Formula & Space group & Case & measured & Theory & Volume [Å³/atom] \\
\hline
cubic InP & F-43m & - & volume 25.27 Å³/atom (diffraction) & GGA-PBE & 26.5 \\
TaNb2C3 & Immm & -2.4% biaxial strain in the (100) plane & - & GGA-PBE & 10.9 \\
ordered Sn0.375Ge0.625 & Cm & - & - & PET-OMAD-S (machine-learned potential) & 27.1 \\
GeBiSbTe4 & I-4m2 & - & - & PET-MAD-S 1.6 (machine-learned potential) & 32.9 \\